Pb₃Zr₂TiO₉ (Pm, No. 6) was studied in LDA+U, where its direction-averaged hole mass m_h (harmonic mean) equals 0.522 m_e.

PbTiCl6 (R3) was studied in PBE+D3(BJ), where its cell volume per atom equals 27.4 Å^3/atom.

Cd₆S₅Se (P3m1, No. 156) was studied in AM05, where its direction-averaged hole mass m_h (harmonic mean) equals 0.356 m_e.

Within r²SCAN+rVV10, 1T-TiS2 (P-3m1) (+2% biaxial strain in the (0001) plane, other dimensions held) (remark: without LO-TO splitting) is found to have an ω_max(Γ) of 360 cm⁻¹.

Within PBEsol, ordered Hf₀.₅Ti₀.₅GeSi (F222, No. 22) (under uniaxial strain of -3% in the [100] direction) is found to have a lattice parameter along the a axis of 4.834 Å, a b of 8.550 Å, a c-axis length of 8.896 Å, a ρ of 7.728 g cm⁻³, a ⟨d_NN⟩ of 2.619 Å and a shortest Ge–neighbor distance in the first coordination shell of 2.608 Å.

Within PBE, ordered SrZr₀.₅Hf₀.₅O₃ (P4mm, No. 99) is found to have a lowest Γ-point phonon frequency excluding acoustic modes (imaginary reported as negative) of 43.73 cm⁻¹.

Within r2SCAN, PtSi (platinum silicide) (Pm3̄m, No. 221) (external pressure of 1.5 GPa) is found to have a cell volume per atom of 14.2 Å^3/atom. In experiments on PtSi (Pnma) at ambient pressure, the volume is 14.79 Å³/atom (diffraction).

face-centered cubic tin was studied in GFN1-xTB (tight binding), where its cell volume per atom equals 20.2 Å^3/atom. In the lab, Sn (I41/amd) shows a volume of 27.06 Å³/atom (298 K, diffraction).

HfNbV₂O₈ (P2, No. 3) was studied in HSE03, where its largest atomic spin magnetic moment equals 1.471 μB.

InGaZnO4 (R3m) (-3% uniaxial strain along [11-20], other dimensions held) was studied in PET-MAD-S 1.6 (machine-learned potential), where its E(ε) − E(0) equals 8.920 meV per atom and its uniaxial normal stress (compression negative) equals -8.385 GPa.

NbV₃Se₈ (C2/m, No. 12) was studied in HSEsol, where its calculated band-gap energy equals 0.00 eV.

K₄CdP₂ (R3̄m, No. 166) (under uniaxial strain of +1.6% in the [112̄0] direction) was studied in r2SCAN, where its E(ε) − E(0) equals 0.749 meV per atom and its uniaxial normal stress (compression negative) equals 0.413 GPa.

Within PBE+D3, ZnSnO₂ (P4mm, No. 99) is found to have a cell volume per atom of 16.4 Å^3/atom.

SnPbSi (Cm, No. 8) was studied in PET-OMAD-S (machine-learned potential), where its K_0 equals 44 GPa.

Within PBE, ordered In₀.₅Ga₀.₅N (Pmc2₁, No. 26) (under uniaxial strain of -1% in the [001] direction) (remark: doubtful) is found to have a uniaxial normal stress (compression negative) of -2.216 GPa.

Within HSE06@PBE, NaO₄I (I4₁/a, No. 88) (under uniaxial strain of -1.2% in the [110] direction) is found to have a calculated band-gap energy of 3.97 eV.

SiSI₂ (C2/m, No. 12) was studied in rev-vdW-DF2, where its E_f equals -0.20 eV/atom.

Within optB86b-vdW, Ti2CS (P63/mmc) (remark: doubtful: it includes the strain energy of another functional's geometry) is found to have an E_f of -1.42 eV/atom.

CoCuSi₄ (R3̄m, No. 166) (external pressure of 2 GPa) was studied in PBEsol, where its DOS within ~0.2 eV of E_F equals 0.270 states/eV per atom.

Within LDA, WMo₂ (P3̄m1, No. 164) (+3.6% isotropic strain within the (0001) plane) is found to have a DOS within ~0.2 eV of E_F of 0.611 states/eV per atom and an average electron speed at the Fermi level of 6.808 10⁵ m/s.

Within GW (G₀W₀@PBE), ScNbO₄ (scandium niobate) (P4̄m2, No. 115) (external pressure of 3 GPa) is found to have a calculated smallest direct gap of 3.357 eV. In experiments on ScNbO4 (P2/c), the optical gap is 4.8 eV (from a fit with excitons, not a Tauc plot, at room temperature, by diffuse reflectance, on a powder).

HfNbTi₂O₈ (Pm, No. 6) (shear strain of +2.4% between the [100] and [010] directions) was studied in RPBE (remark: doubtful), where its DOS within ~0.4 eV of E_F equals 0.325 states/eV per atom and its spin polarization near the Fermi level equals 43.88 %.

cubic perovskite lead metastannate (external pressure of 6 GPa) was studied in SevenNet-l3i5 (machine-learned potential), where its lowest Γ-point phonon frequency excluding acoustic modes (imaginary reported as negative) equals -103.3 cm⁻¹.

tetragonal zirconium oxysulfide (P4/nmm, No. 129) (under uniaxial strain of -3% in the [110] direction) was studied in PBE, where its cell volume per atom equals 13.7 Å^3/atom. Experimentally, unstrained ZrOS (P213) has a volume of 15.40 Å³/atom (diffraction).